According to GGA-PBEsol, Pd2Ge (P63/mmc, #194) (on the lattice of Ni2Ge) has a density of states within about 0.2 eV of the Fermi level of 0.330 states/eV per atom.

According to PBE+U, Sn5ZrMn4O15 (Cmm2) has a formation energy of -1.95 eV/atom.

According to PBE+D3(BJ), SnGeGaSb3Te8 (Pm, #6) (+2.4% uniaxial strain along [010], other dimensions held) has a mean distance to the nearest neighbour of 2.933 Å, a shortest distance from Sn to its first shell of neighbours of 3.000 Å and a longest distance from Sn to its first shell of neighbours of 3.051 Å.

According to PET-OMat-S (machine-learned potential), V3Re (P4/mmm, #123) has a volume of 13.7 Å³/atom.

At the HSE03 level, Hg2MgSTe2 (Imm2, #44) (+1% uniaxial strain along [100]) shows a calculated band gap of 0.57 eV.

At the rev-vdW-DF2 level, Pt3TeSSe4 (Cm, #8) (at 3 GPa) shows a density of states within about 0.2 eV of the Fermi level of 0.246 states/eV per atom.

At the PBE+D2 level, α-magnesium chloride (R-3m, #166) (+2.4% biaxial strain in the (0001) plane, other dimensions held) shows an energy relative to the unstrained cell of 6.600 meV/atom and a mean in-plane stress, positive in tension of 1.824 GPa.

At the GGA-PBEsol level, TiGe (F-43m, #216) shows a volume of 24.4 Å³/atom.

At the PET-OMat-S (machine-learned potential) level, CsKAgSbCl6 (P42/mmc) shows a volume of 31.6 Å³/atom.

At the CHGNet 0.3.0+D3(BJ) (machine-learned potential) level, ordered Hg0.5Zn0.5S0.5Se0.5 (P3m1, #156) shows a volume of 24.2 Å³/atom.

At the r2SCAN+rVV10 level, AlBN2 (P-3m1) shows a volume of 12.3 Å³/atom.

At the GGA-PBEsol level, cubic perovskite rubidium lead bromide (on the lattice of CsPbBr3) shows a hole mass (harmonic mean over directions) of 0.131 m_e.

At the SCAN level, Ba2ZrRuO6 (Fm-3m) shows a magnetic moment of 0.00 μB/atom.

At the PET-OMat-S (machine-learned potential) level, ordered Hf0.5Zr0.5Zn3 (I4mm, #107) (remark: without LO-TO splitting) shows a highest zone-center phonon of 212 cm-1.

At the GGA-PBE level, NbVO4 (Cmmm) (remark: not the ground state) shows a largest spin moment on one atom of 1.320 μB.

At the r²SCAN level, ordered Hf0.8Zr0.2N (Immm, #71) (+0.5% biaxial strain in the (001) plane) shows a longest distance from Hf to its first shell of neighbours of 2.276 Å and a strain normal to the (001) plane of -0.377 %.

At the GGA-PBEsol level, Pb2HfSnO6 (Pmm2) (+1.6% uniaxial strain along [100], other dimensions held) shows a hole mass (harmonic mean over directions) of 0.630 m_e, an energy relative to the unstrained cell of 2.576 meV/atom and a uniaxial stress, positive in tension of 4.056 GPa.

At the MACE-MPA-0+D3(BJ) (machine-learned potential) level, ordered Mg0.25Zn0.75O (P3m1, #156) (at 12 GPa) shows a volume of 11.2 Å³/atom.

At the GGA-PBE level, Pd3AgCu2Sn2 (Pm, #6) (+1.6% biaxial strain in the (001) plane) shows a strain normal to the (001) plane of -1.755 %.

At the PET-OMAD-S+D3(BJ) (machine-learned potential) level, Cs2Pt3S2Se2 (Fmm2, #42) shows a shear modulus (Hill average) of 11.17 GPa, a Young's modulus (Hill average) of 29.76 GPa, a Poisson's ratio (Hill average) of 0.332, a longitudinal speed of sound in a polycrystal of 2.368 km/s, a transverse speed of sound in a polycrystal of 1.188 km/s and an elastic Debye temperature of 135.6 K.

At the MACE-MPA-0 (machine-learned potential) level, ordered InSb0.5As0.5 (P-4m2, #115) shows a volume of 32.9 Å³/atom.

At the GGA-PBEsol level, CsNbO3 (cesium niobate) (P4mm, #99) (remark: doubtful: it includes the strain energy of another functional's geometry) shows a formation energy of -2.53 eV/atom.

At the MACE-MPA-0 (machine-learned potential) level, isoferroplatinum (FePt3) (remark: not the ground state) shows a longitudinal speed of sound in a polycrystal of 4.623 km/s, a transverse speed of sound in a polycrystal of 2.365 km/s and an elastic Debye temperature of 320.2 K.

Experiment gives SnO2 (P42/mnm) a volume of 11.92 Å³/atom (diffraction). At the r²SCAN level, SnO2 (tin dioxide) (P6222, #180) shows a volume of 22.7 Å³/atom.

According to GGA-PBE, ordered In0.2Al0.8P (R3m, #160) (+0.5% uniaxial strain along [0001]) has a calculated band gap of 1.17 eV.

At the GGA-PBEsol level, ordered Zr0.5Hf0.5Fe2 (F-43m, #216) shows a magnetic moment of 0.98 μB/atom.

According to MACE-MPA-0 (machine-learned potential), MnCoPdNi (Pmmm) (+1% biaxial strain in the (001) plane) has an energy relative to the unstrained cell of 1.566 meV/atom and a mean in-plane stress, positive in tension of 1.915 GPa.

According to GGA-PBEsol, ordered Ge0.2Si0.8C (I-4, #82) has a lattice constant a of 6.966 Å, a lattice constant c of 4.408 Å, a density of 3.805 g/cm³, a mean distance to the nearest neighbour of 1.897 Å, a shortest distance from C to its first shell of neighbours of 1.887 Å and a longest distance from C to its first shell of neighbours of 1.979 Å.

At the r²SCAN level, Ti2CN (P4/mmm, #123) shows a density of states within about 0.2 eV of the Fermi level of 0.303 states/eV per atom and a mean Fermi velocity of 6.287 10⁵ m/s.

According to GGA-PBE, Fe3Co2Ni2 (Cm, #8) (+4.5% biaxial strain in the (010) plane) (remark: doubtful: it includes the strain energy of another functional's geometry) has an energy relative to the unstrained cell of 12.29 meV/atom.

At the GGA-PBEsol level, LuGaAl2O6 (Cm, #8) shows a shear modulus (Hill average) of 46.26 GPa and a Young's modulus (Hill average) of 122.9 GPa.

At the WC level, LuPd2Si2 (I4/mmm, #139) shows a density of states within about 0.2 eV of the Fermi level of 0.497 states/eV per atom.